Computed values

Mg₃Hg₃S₂Te₄ (P3m1) / PET-MAD-S 1.6 (machine-learned potential) / cell volume per atom 31.0 Å³/atom
Ta₄Ru₂NiAl₉ (P4mm), -3% biaxial strain in the (001) plane / r2SCAN / cell volume per atom 14.8 Å³/atom
Fe₄CoZn₅ (P4/mmm) / SevenNet-l3i5 (machine-learned potential) / cell volume per atom 12.6 Å³/atom
Ta₈Ru₃Cd (P4/mmm) / MACE-MPA-0 (machine-learned potential) / cell volume per atom 17.3 Å³/atom
CoNiAl₂ (I4/mmm) / WC / cell volume per atom 11.6 Å³/atom
ErRu₂GaC (Cmcm) / HSE06 (remark: doubtful) / cell volume per atom 15.4 Å³/atom
ScGa2YN4 (Pmm2) / r2SCAN / cell volume per atom 13.8 Å³/atom
ScGa₃C₃ (P6₃/mmc) / r2SCAN+rVV10 / cell volume per atom 12.0 Å³/atom
C₃₀H₃₆Br₂N₂O₄ (P1̄) / LDA / cell volume per atom 8.5 Å³/atom; vs experiment: volume = 9.52 Å³/atom (153 K, diffraction)
Ni₃CuAl₂ (P3m1) / PBEsol / cell volume per atom 11.8 Å³/atom
CdBiAsO5 (P-1) / PBEsol / cell volume per atom 14.5 Å³/atom
Ga₄TeSeS₂ (P1) / SevenNet-0+D3(BJ) (machine-learned potential) / cell volume per atom 24.5 Å³/atom
Co4Ni3Al (P2/m) / MACE-MPA-0 (machine-learned potential) / cell volume per atom 11.2 Å³/atom
Ti₆CoS₂ (P6̄2m) / r2SCAN / cell volume per atom 14.4 Å³/atom
Ba3Ge2Si2 (Immm) / PBEsol / cell volume per atom 28.5 Å³/atom
PN2Br5 (P1) / PET-MAD-S 1.6+D3(BJ) (machine-learned potential) (remark: doubtful: the cell isn't fully relaxed) / cell volume per atom 32.6 Å³/atom
Ta2O5 (C2/m), -0.75% biaxial strain in the (010) plane / r2SCAN (remark: doubtful: it relaxed to a cell whose proportions differ from the given one's by over 8%) / cell volume per atom 17.3 Å³/atom; vs experiment: unstrained Ta2O5 (Pmmm): volume = 12.73 Å³/atom (diffraction)
Mn₃Co₄Pt₃ (P3m1) / MACE-MPA-0 (machine-learned potential) / cell volume per atom 13.0 Å³/atom
Mo₃CAs (Cmcm), +1.5% biaxial strain in the (001) plane / PBEsol / cell volume per atom 13.6 Å³/atom
silicon diselenide (C2/c) / PBEsol / cell volume per atom 25.4 Å³/atom; vs experiment: SiSe2 (Ibam): volume = 28.28 Å³/atom (diffraction)
Fe₃Ni₂ (P3̄m1) / PBEsol / cell volume per atom 12.3 Å³/atom
Ag₂CdSTe (P3m1) / PBEsol / cell volume per atom 23.7 Å³/atom
NbMo2Pt2Si6 (Cm) / r2SCAN / cell volume per atom 14.4 Å³/atom
Cd₃S₂Te (Cm), P1 order / MACE-MPA-0+D3(BJ) (machine-learned potential) / cell volume per atom 28.3 Å³/atom
InAlPSb (R3m) / r2SCAN / cell volume per atom 27.3 Å³/atom
W₅Ta (P4/mmm), -1% biaxial strain in the (001) plane / PBEsol / cell volume per atom 15.8 Å³/atom
Ir₇Ge₃Si (P6̄m2) / PBEsol (remark: doubtful: it relaxed to a cell whose proportions differ from the given one's by over 8%) / cell volume per atom 14.9 Å³/atom
TaNi₇ (Fm3̄m), +3% uniaxial strain along [110] / SevenNet-0 (machine-learned potential) / cell volume per atom 11.7 Å³/atom
C₆H₁₂N₂S₄ (P1̄) / PBEsol+D3(BJ) / cell volume per atom 9.8 Å³/atom
CdGaSiN₃ (Cc) / MACE-MPA-0 (machine-learned potential) / cell volume per atom 12.0 Å³/atom
Mg₃AuIn₂ (P4/mmm) / MACE-MPA-0 (machine-learned potential) / cell volume per atom 21.6 Å³/atom
ZrMoSi (I4/mmm) / WC / cell volume per atom 16.9 Å³/atom